Computed values

DFT-PBE gives the (100) surface of HfSnO4 [Cmmm] (6.8 Å film) a calculated minimum direct energy gap of 1.786 eV. PBE0@PBE predicts that a (110)-cut slab of barium telluride BaTe (~10 Å thick, outermost Ba replaced by Sr) has a calculated minimum direct energy gap of 3.315 eV. HSE06@PBE gives a (11-20)-oriented surface of magnesium cadmium zinc oxide Mg2CdZnO4 [P3m1, No. 156] (film 6.7 angstroms in thickness) a calculated minimum direct energy gap of 3.008 eV. DFT-HSE06 gives the (11-20) surface of In2AsSb [P3m1] (6.7 Å film) a calculated minimum direct energy gap of 1.665 eV. As measured, InAs0.50Sb0.50 (alloy, zinc blende, F-43m) has a band gap of 0.11 eV (film, 5 K, magneto-infrared transmission). PBE+D3(BJ) predicts that a (11-20)-oriented surface of Al2 C1 Te1 [R3m, No. 160] (film 9.1 angstroms in thickness) has a calculated minimum direct energy gap of 0.616 eV. HSE06@PBE gives a (110)-oriented surface of Br1 Cl1 Cs1 Tl1 [P4mm, No. 99] (film 13.7 angstroms in thickness) a calculated minimum direct energy gap of 4.093 eV. DFT-HSE06 predicts that delafossite AgInO2 [R-3m, No. 166] has a calculated minimum direct energy gap of 2.370 eV. As measured, it has a smallest direct gap of 3.0 eV (3-layer polytype, powder, diffuse reflectance). LDA (VWN) predicts that the hafnium zirconium oxide HfZrO4 [C2/m, No. 12] has a calculated minimum direct energy gap of 4.158 eV. DFT-PBEsol predicts that a (001)-oriented surface of scheelite-type PbWO4 [I4_1/a, No. 88] (film 6.0 angstroms in thickness) has a calculated minimum direct energy gap of 2.722 eV. Measurements on bulk PbWO4 (I41/a) find an optical gap of 4.3 eV (exciton peak from polarized reflectivity). DFT-r2SCAN gives a (11-20)-oriented surface of As1 In3 P2 [P3m1, No. 156] (film 4.2 angstroms in thickness) a calculated minimum direct energy gap of 2.105 eV. DFT (LDA) gives a (11-20)-oriented surface of Cd1 Pb1 Se1 Te1 [R3m, No. 160] (film 6.5 angstroms in thickness) a calculated minimum direct energy gap of 1.671 eV. SCAN gives a (11-20)-oriented surface of yttrium aluminum oxide YAlO3 [R-3c, No. 167] (film 10.6 angstroms in thickness) a calculated minimum direct energy gap of 4.573 eV. LDA (VWN) gives a 2D form of hafnium tin sulfide HfSnS4 [C2/m, No. 12] (2-layer) (remark: doubtful: the gap is so narrow that the bands may be crossed or inverted) a calculated minimum direct energy gap of 0.672 eV. GLLB-SC predicts that alpha-CaF2 has a calculated minimum direct energy gap of 13.24 eV. In experiments on it, the smallest direct gap is 12.1 eV (far-UV reflectance). PBE0@PBE predicts that KBiS2 [R-3m] has a calculated minimum direct energy gap of 3.089 eV. In experiments on KBiS2 (alloy, Fm-3m), the band gap is 1.23 eV (diffuse reflectance). revTPSS predicts that a (100)-oriented surface of As2 In5 P2 Sb1 [I-4m2, No. 119] (film 6.4 angstroms in thickness) (remark: doubtful: the gap is so narrow that the bands may be crossed or inverted) has a calculated minimum direct energy gap of 0.755 eV. HSE06@PBE predicts that clinopyroxene MgGeO3 [C2/c] has a calculated minimum direct energy gap of 4.662 eV. In experiments on MgGeO3 (Pbca), the optical gap is 5.68 eV (polycrystal, 295 K, diffuse reflectance). DFT-HSE06 predicts that Mo1 Se1 Te1 [Cm, No. 8] has a calculated minimum direct energy gap of 1.387 eV. DFT (LDA) predicts that a (110)-oriented surface of antifluorite Na2Te (film 15.5 angstroms in thickness) has a calculated minimum direct energy gap of 1.926 eV. HSE06@PBE gives beta-InSe [P6_3/mmc, No. 194] a calculated minimum direct energy gap of 1.069 eV. In experiments on it, the band gap is 1.34 eV (12 K, photoluminescence). PBE0@PBE gives a (10-10)-oriented surface of wurtzite CdS (film 14.3 angstroms in thickness) a calculated minimum direct energy gap of 2.989 eV. Measurements on bulk CdS (wurtzite, P63mc) find a band gap of 2.42 eV (at Γ). HSE06@PBE predicts that a (110)-oriented surface of niobium nitride NbN [I4_1md, No. 109] (film 7.1 angstroms in thickness) has a calculated minimum direct energy gap of 0.426 eV. HSEsol gives the (11-20) surface of CdZnTe2 [P3m1] (6.8 Å film) a calculated minimum direct energy gap of 2.635 eV. HSE06@PBE predicts that a 2D form of Se1 Te1 W1 [P-3m1, No. 164] (4-layer) has a calculated minimum direct energy gap of 1.906 eV.